Calculated properties

Crystal & Symmetry & Case & Theory & Remark & Result & expt. \\
\hline
V$_{2}$Pt & #139 & (001) facet, thickness t = 11.8 Å & HSE12 & - & density of states within about 0.2 eV of the Fermi level 0.801 states/eV per atom & - \\
Sc$_{2}$In$_{3}$GaN$_{6}$ & #12 & (100) facet, thickness t = 14.4 Å & WC & - & work function 3.8 eV & - \\
CaCr$_{2}$O$_{6}$ & #12 & - & r²SCAN & - & magnetic moment 0.2 μB/atom & - \\
M-type yttrium tantalate & - & calcium substituting for tantalum (CaTa), 1 in every 4 substituted & r2SCANh & - & calculated widest gap near the Fermi level 3.134 eV; calculated gap between filled and empty levels 0.369 eV; net spin moment of the cell 3 μB; largest spin moment on one atom 0.715 μB & undoped YTaO4 (C2/c): optical gap 5.0 eV (single crystal, absorption edge from Tauc plots of polarized transmittance) \\
Ti$_{4}$Ru$_{2}$Ir & #2 & - & r²SCAN & - & volume 15 Å³/atom & - \\
In$_{6}$Ga$_{2}$PtO$_{8}$ & #225 & lead substituting for gallium (PbGa), 1 in every 4 substituted & HISS & - & calculated widest gap near the Fermi level 2.586 eV; calculated gap between filled and empty levels 0.000 eV; net spin moment of the cell 1 μB; largest spin moment on one atom 0.047 μB & - \\
Sr$_{2}$TeH$_{2}$ & #139 & - & PBEsol+D3(BJ) & - & calculated widest gap near the Fermi level 1.545 eV; calculated gap between filled and empty levels 1.545 eV & - \\
MnSnSb2O8 & Cmmm & (010) surface, 6.8 Å film & DFT-LDA & not the ground state; doubtful: it includes the strain energy of another functional's geometry & surface energy 0.7 J/m2 & - \\
CaPtAl$_{2}$ & - & thin (11$\bar{2}$0)-oriented layer, ~9 Å thick, indexed on the ordered crystal's axes, outermost Al replaced by In & WC & - & work function 3.8 eV & - \\
MgYSc4Se8 & R3m & neutral Sc vacancy (4-fold site), 28-atom cell & DFT-LDA & - & density of states within about 0.4 eV of the Fermi level 0.320 states/eV per atom & - \\
Sr3Ru4Sn4 & I-43m & - & PET-OMat-S (machine-learned potential) & - & formation energy -0.3 eV/atom & - \\
PdNi$_{2}$Sn$_{4}$ & #2 & - & r²SCAN & - & density of states within about 0.4 eV of the Fermi level 0.385 states/eV per atom & - \\
BaPt$_{2}$Ga$_{2}$ & #129 & neutral vacancy on the platinum sublattice (VPt) (5-fold site), 30-atom cell, μ$_{i}$ = μ$_{i}$(pure element) & GGA-PBEsol & - & formation energy 2.1 eV & - \\
ordered NiGe$_{0.5}$Si$_{0.5}$ & #26 & - & GGA-PBEsol & without LO-TO splitting & highest zone-center phonon 382 cm-1 & - \\
Mn$_{2}$CoPt$_{2}$Ni$_{11}$ & #47 & neutral vacancy on the nickel sublattice (VNi) (site 1 of 4), 32-site supercell & GGA-PBEsol & - & density of states within about 0.4 eV of the Fermi level 1.421 states/eV per atom; spin polarisation near the Fermi level -22.85 %; net spin moment of the cell 29.05 μB; largest spin moment on one atom 3.290 μB & - \\
Zr2PbO2 & I4/mmm & Hf substituting for Zr, 10% Hf & HSE & - & density of states within about 0.4 eV of the Fermi level 0.349 states/eV per atom & - \\
RuIn$_{3}$ & #62 & (100) facet, thickness t = 10.9 Å & vdW-DF2 & - & calculated band gap 0.0 eV & - \\
Ba4Ti3O10 & Fmm2 & H substituting for O (site 2 of 4), 1 in 20 & GGA-PBEsol & - & substitution energy 4.1 eV & - \\
InSbSe$_{2}$ & #166 & arsenic substituting for selenium (AsSe), 1 in every 14 substituted & r²SCAN & - & lattice constant a 4.204 Å; lattice constant c 21.07 Å; mean distance from the doped site to its 6 nearest neighbours 2.936 Å; change in volume per atom -1.623 % & - \\
WMo$_{3}$Se$_{4}$Te$_{4}$ & #8 & isolated sheet, 2-layer slab & rVV10 & doubtful & hole mass (harmonic mean over directions) 1.493 m_e & - \\
europium hafnate pyrochlore & - & - & HSEsol & - & largest spin moment on one atom 5.976 μB & - \\
Rh$_{2}$NiGe & #225 & (110) facet, thickness t = 8.3 Å & GGA-PBEsol & - & magnetic moment 0.3 μB/atom & - \\
InSbS & #12 & oxygen substituting for sulfur (OS), 1 in every 12 substituted & MACE-MPA-0+D3(BJ) (machine-learned potential) & - & substitution energy -1.0 eV & - \\
In$_{3}$Ga$_{2}$PSb$_{4}$ & #44 & (010) facet, thickness t = 8.8 Å & GGA-PBEsol & - & surface energy 0.5 J/m2 & - \\